| Formula | Space group | Case | Method | Remark | Result | experiment |
|---|---|---|---|---|---|---|
| dizirconium carbide | R3̄m | - | mBEEF | - | density of states within about 0.2 eV of the Fermi energy 0.528 states/eV per atom; mean magnitude of the group velocity on the Fermi surface 3.989 10⁵ m/s | - |
| CoW | Pm3̄m | - | r2SCAN+SOC | not the ground state | density of states within about 0.2 eV of the Fermi energy 0.694 states/eV per atom; highest spin magnetic moment among all atomic sites 1.796 Bohr magnetons; maximum absolute m_orb over all atomic sites 0.106 Bohr magnetons | - |
| Hf4CN2 | I4/mmm | - | WC | - | density of states within about 0.2 eV of the Fermi energy 0.471 states/eV per atom | - |
| 2H-niobium disulfide | - | biaxially strained by +2.4% in the (0001) plane | HSE06+D3(BJ) | - | density of states within about 0.2 eV of the Fermi energy 0.792 states/eV per atom; strain energy Es 17.20 meV per atom; mean in-plane stress σ∥ (positive = tensile) 5.962 GPa | - |
| CuAl2-type iron digermanide | - | 6 GPa | LAK | - | density of states within about 0.2 eV of the Fermi energy 0.365 states/eV per atom; DOS spin polarization near EF -13.09 %; highest spin magnetic moment among all atomic sites 1.995 Bohr magnetons | FeGe2 (I4/mcm) at ambient pressure: ordered moment 1.2 μB (for Fe) |
| D019 titanium trialuminide | - | - | vdW-DF3-opt2 | - | density of states within about 0.2 eV of the Fermi energy 0.612 states/eV per atom | - |
| FeGa | Cmcm | - | r2SCAN meta-GGA | not the ground state | density of states within about 0.2 eV of the Fermi energy 0.423 states/eV per atom; mean magnitude of the group velocity on the Fermi surface 4.884 10⁵ m/s; DOS spin polarization near EF -38.31 %; highest spin magnetic moment among all atomic sites 2.546 Bohr magnetons | - |
| Sc₂PBi | P6₃/mmc | 0.5 GPa | vdW-DF3-opt1 | - | density of states within about 0.2 eV of the Fermi energy 0.621 states/eV per atom | - |
| ZrNi₄Ag | F4̄3m | +2.4% equibiaxial strain in (001), other strain components zero | DFT (PBEsol) | - | density of states within about 0.2 eV of the Fermi energy 0.736 states/eV per atom; free-carrier plasma energy averaged over all directions 3.409 eV; bare in-plane plasma frequency ωp,ab 3.374 eV; Drude plasma energy ħω_p along the c axis 3.476 eV; orientation-averaged ρλ product 12.79 10⁻¹⁶ Ω m²; in-plane ρλ product 12.97 10⁻¹⁶ Ω m² | - |
| HfNb5Pd2 | Immm | -2% biaxial strain in the (100) plane | r2SCAN meta-GGA | - | density of states within about 0.2 eV of the Fermi energy 0.950 states/eV per atom; strain energy Es 5.444 meV per atom; mean in-plane stress σ∥ (positive = tensile) -2.617 GPa | - |
| Sr2PtAl | R3m | -1% uniaxial strain along [11-20] | HISS | - | density of states within about 0.2 eV of the Fermi energy 0.645 states/eV per atom; mean magnitude of the group velocity on the Fermi surface 5.514 10⁵ m/s; strain energy Es 0.412 meV per atom; uniaxial stress (tension positive) -0.337 GPa | - |
| BaPt₄Cd | F4̄3m | biaxially strained by +2% in the (001) plane | r2SCAN+SOC | - | density of states within about 0.2 eV of the Fermi energy 0.755 states/eV per atom; strain energy Es 7.083 meV per atom; mean in-plane stress σ∥ (positive = tensile) 2.689 GPa | - |
| VRuPtAu | Pmmm | - | WC | doubtful | density of states within about 0.2 eV of the Fermi energy 0.986 states/eV per atom; mean magnitude of the group velocity on the Fermi surface 2.754 10⁵ m/s; DOS spin polarization near EF 53.61 %; highest spin magnetic moment among all atomic sites 1.061 Bohr magnetons | - |
| TaInS2 | P-6m2 | +1.2% uniaxial strain along [0001] | WC | - | density of states within about 0.2 eV of the Fermi energy 0.338 states/eV per atom; mean magnitude of the group velocity on the Fermi surface 5.123 10⁵ m/s; strain energy Es 1.397 meV per atom; uniaxial stress (tension positive) 1.477 GPa | - |
| La₂Ni₂O₃N | Fmmm | - | r2SCAN+rVV10 | - | density of states within about 0.2 eV of the Fermi energy 0.259 states/eV per atom; DOS spin polarization near EF -49.15 %; highest spin magnetic moment among all atomic sites 0.696 Bohr magnetons | - |
| full-Heusler Co₂FeAl | - | - | LDA (VWN) | - | density of states within about 0.2 eV of the Fermi energy 0.347 states/eV per atom; mean magnitude of the group velocity on the Fermi surface 5.098 10⁵ m/s; DOS spin polarization near EF 30.41 %; highest spin magnetic moment among all atomic sites 2.660 Bohr magnetons | CoFe0.5Al0.5 (Pm-3m): ordered moment 2.68 μB (film, 10 nm, for Fe, 300 K, XMCD sum rules) |